Calculated properties

According to PET-OMAD-S (machine-learned potential), CsCl-type RuZr has a volume of 17 Å³ per atom. As measured, it has a volume of 17.21 Å³/atom (diffraction).
According to DFT-LDA, tetragonal ordered GaP0.25As0.5Sb0.25 (I-4) has a volume of 23 Å³ per atom.
According to GFN1-xTB (tight binding), tetragonal ZnCu2I4 (I-42m) has a volume of 33 Å³ per atom.
According to GGA-PBEsol, monoclinic ordered Sr0.75Ca1.25As (C2) has a volume of 28 Å³ per atom.
At the SevenNet-l3i5 (machine-learned potential) level, rhombohedral Ni4CaO8 (R-3m) (+1.5% equibiaxial strain in (0001)) shows a volume of 12 Å³ per atom.
According to revTPSS, ZrRuTe (F-43m) has a volume of 20 Å³ per atom.
At the r2SCAN meta-GGA level, PdPt5Cu2 (I4/mmm) shows a volume of 14 Å³ per atom.
According to GGA-PBEsol, hexagonal Ta2SrCa3O9 (P63/m) has a volume of 15 Å³ per atom.
At the OFR2 level, tetragonal Al3Co2Nb (P4/mmm) shows a volume of 13 Å³ per atom.
According to B3PW91, SiSn (P-6m2) has a volume of 27 Å³ per atom.
According to GGA-PBEsol, CoAuSn4 (P4/mmm) has a volume of 22 Å³ per atom.
According to BLYP, hexagonal Ga2Ca (P63/mmc) has a volume of 23 Å³ per atom.
At the PET-OMat-S (machine-learned potential) level, monoclinic Al3CuTi2 (Pm) shows a volume of 16 Å³ per atom.
According to r2SCAN meta-GGA, LiZrPtIn (F-43m) (-1% biaxial strain in the (001) plane) has a volume of 17 Å³ per atom.
At the r2SCAN meta-GGA level, tetragonal IrLaSb2 (P4/nmm) shows a volume of 25 Å³ per atom.
At the HSEsol level, Y2Mn2Ga (Cmmm) shows a volume of 19 Å³ per atom.
According to r2SCAN meta-GGA, Si3GeO8 (P1) has a volume of 15 Å³ per atom.
According to HSEsol+SOC, Zr3W (Pm-3n) has a volume of 20 Å³ per atom.
At the r2SCAN meta-GGA level, Cs2Rb2TeHI (Imm2) shows a volume of 45 Å³ per atom.
According to r2SCAN meta-GGA, tetragonal Al2Pt4TiSc (P4/mmm) has a volume of 16 Å³ per atom.
At the HSE06 hybrid DFT level, monoclinic ordered In0.25Al0.75P0.5Sb0.5 (Cm) (+2% equibiaxial strain in (001)) shows a volume of 26 Å³ per atom.
According to r2SCAN meta-GGA, monoclinic MoW2Ta2 (C2/m) has a volume of 17 Å³ per atom.
According to TM, hexagonal WC (P-6m2) has a volume of 10 Å³ per atom. In experiments on it, the volume is 10.38 Å³/atom (diffraction).
According to PET-OMat-S (machine-learned potential), tetragonal zirconium trialuminide (P4/mmm) has a volume of 18 Å³ per atom. As measured, Al3Zr (I4/mmm) has a volume of 17.28 Å³/atom (diffraction).